Computed values

Calculations on AgCu2(O2)(SO4)2 in P-1 with r²SCAN+U yield a volume of 12.3 Å^3/atom.
When Ti2S (Pnnm) is measured, the volume is 14.72 Å³/atom (diffraction). Calculations on Ti2S in #58 with PBEsol yield a volume of 14.2 Å^3/atom.
With r²SCAN+rVV10, we obtain for AgGe2Te3 in #71 a volume of 25.2 Å^3/atom.
With r2SCAN, we obtain for Sr3TiO5 in #140 a volume of 15.1 Å^3/atom.
Calculations on Ca4In2N in #141 with r2SCAN yield a volume of 24.8 Å^3/atom.
With r2SCAN, we obtain for Al5Si in P4/mmm a volume of 15.5 Å^3/atom.
Calculations on La3CuSiSe7 in P63 with r²SCAN+rVV10 yield a volume of 25.3 Å^3/atom.
With r²SCAN+rVV10, we obtain for double perovskite La2ZnPtO6 a volume of 12.5 Å^3/atom.
Calculations on SbAsTe3 in #160 with HSE06+D3 yield a volume of 27.9 Å^3/atom.
Calculations on Ca2AlGe in #38 with r2SCAN yield a volume of 26.3 Å^3/atom.
In the lab, ThTi2O6 (C2/m) shows a volume of 12.84 Å³/atom (diffraction). With HSE06, we obtain for ThTi2O6 in C2/m a volume of 12.8 Å^3/atom.
With r²SCAN+rVV10, we obtain for Ta3Be2 in P4/mbm a volume of 14.0 Å^3/atom.